{"compound": "Sc5Sb4S", "space_group": "I4/m", "method": "PBEsol", "bulk modulus [GPa]": 76}
{"compound": "MgAu2CoC", "space_group": "#123", "system": "on the lattice of MgRh2CoC", "method": "PBEsol", "bulk modulus [GPa]": 292}
{"compound": "Co2Ag2Cu3", "space_group": "#107", "method": "PET-OMat-S (machine-learned potential)", "bulk modulus [GPa]": 131}
{"compound": "ordered Mg0.5Cd0.5Se", "space_group": "#123", "method": "PBEsol", "bulk modulus [GPa]": 69}
{"compound": "Pb2PtO2F2", "space_group": "I4/mmm", "method": "SevenNet-l3i5 (machine-learned potential)", "bulk modulus [GPa]": 95}
{"compound": "TiAg3", "space_group": "#129", "method": "EAM (force field)", "bulk modulus [GPa]": 99}
{"compound": "Y2CoIn8", "space_group": "#123", "method": "PBEsol", "bulk modulus [GPa]": 71}
{"compound": "YGaBr6", "space_group": "#225", "method": "PBEsol", "bulk modulus [GPa]": 35}
{"compound": "Ba3La6CoIr2", "space_group": "#162", "method": "PBEsol", "bulk modulus [GPa]": 23}
{"compound": "CuGaSi2O6", "space_group": "#146", "method": "PBEsol", "bulk modulus [GPa]": 207}
{"compound": "VCu3", "space_group": "P63/mmc", "method": "PBEsol", "remark": "not the ground state", "bulk modulus [GPa]": 164}
{"compound": "ZrTe", "space_group": "P-6m2", "method": "r²SCAN", "bulk modulus [GPa]": 100}
{"compound": "potassium hydrogen fluoride (KHF2)", "space_group": "#194", "system": "on the lattice of TlHF2", "observed": "unstrained KHF2 (I4/mcm): bulk modulus = 25.1 GPa (powder)", "method": "PBEsol", "bulk modulus [GPa]": 11}
{"compound": "Sc4As2PSe", "space_group": "#123", "method": "HSE06", "bulk modulus [GPa]": 97}
{"compound": "MgVI4", "space_group": "#10", "method": "r2SCAN+D3(BJ)", "bulk modulus [GPa]": 19}
{"compound": "Pt6Cu3AlIn2", "space_group": "#12", "method": "PBEsol", "bulk modulus [GPa]": 204}
{"compound": "Rh2Al3", "space_group": "P-3m1", "method": "r²SCAN", "bulk modulus [GPa]": 162}
{"compound": "ordered In0.125Ga0.875Te0.375Se0.625", "space_group": "#156", "method": "PET-OMat-S+D3(BJ) (machine-learned potential)", "bulk modulus [GPa]": 28}
{"compound": "Sc2PtPdGa2", "space_group": "#187", "method": "SevenNet-l3i5 (machine-learned potential)", "bulk modulus [GPa]": 117}
{"compound": "V2W4C3N3", "space_group": "#156", "method": "PBEsol", "bulk modulus [GPa]": 375}
{"compound": "CaMg5AlGa", "space_group": "#15", "method": "PET-MAD-S 1.6 (machine-learned potential)", "bulk modulus [GPa]": 38}
{"compound": "Li2CdGeSe3Te", "space_group": "#8", "method": "MACE-MPA-0 (machine-learned potential)", "bulk modulus [GPa]": 27}
{"compound": "CsBe4Sb3", "space_group": "#123", "system": "on the lattice of CsBe4As3", "method": "r²SCAN", "bulk modulus [GPa]": 90}
{"compound": "Ba5Al6", "space_group": "#187", "method": "HSE06", "bulk modulus [GPa]": 29}